Computed values

DFT-HSE06 predicts that KTaO₃ (Cmmm, #65) has a formation energy of -2.74 eV per atom. Experiment gives KTaO3 (perovskite, Pm-3m) a formation enthalpy of -1408 kJ/mol (powder, calorimetry).
DFT-PBEsol predicts that In₇AsSb₆ (R3m, #160) (remark: metallic, and in good metals electrons carry most of the heat; the lattice part leaves out scattering by electrons, so may be too high) has a lowest optical phonon at the zone centre (negative if imaginary) of 19.97 cm⁻¹, a mean lattice thermal conductivity at 300 K of 8.290 W/(m K), a lattice thermal conductivity across the c axis at 300 K of 8.575 W/(m K), a lattice thermal conductivity along the c axis at 300 K of 7.721 W/(m K) and a mean lattice thermal conductivity at 300 K with a single isotope of each element of 8.323 W/(m K).
RPA@r²SCAN gives CaGeF₆ (R3̄m, #166) an energy relative to the R-3 structure of 66.08 meV/atom.
DFT-HSE06 gives Rb5ClI4 (Immm) a calculated band gap of 4.82 eV.
optB88-vdW predicts that BeZn2SeTeS (Cm) has a hole mass (harmonic mean over directions) of 0.316 m_e.
DFT-r2SCAN predicts that TaNb₂Co₂Mo (Cmmm, #65) (on the lattice of TaNb2W2Mo) has a lowest optical phonon at the zone centre (negative if imaginary) of 47.80 cm⁻¹.
PBEsol+D3 predicts that Na₂SrBr₄ (C2/m, #12) has a volume of 30.5 Å³ per atom.
HSE06+BSE gives YScO₄ (Cm, #8) a binding energy of the lowest direct exciton of 1.201 eV, an energy of the lowest bright exciton of 4.269 eV and a refractive index at 589 nm with excitons of 2.120.
rVV10 gives As4S3 (R-3m) (at 1.5 GPa) a volume of 21.2 Å³ per atom. In the lab, As4S3 (Pnma) at ambient pressure shows a volume of 26.08 Å³/atom (diffraction).
MACE-MPA-0 (machine-learned potential) gives YIr₂Ga₂ (I4/mmm, #139) a formation energy of -0.72 eV per atom.
DFT-PBEsol gives Tl₃In₂P₃S₃ (Pmm2, #25) a volume of 27.3 Å³ per atom.
DFT-HSE06 gives GaAlAsSb (R3m, #160) a calculated smallest direct gap of 0.424 eV.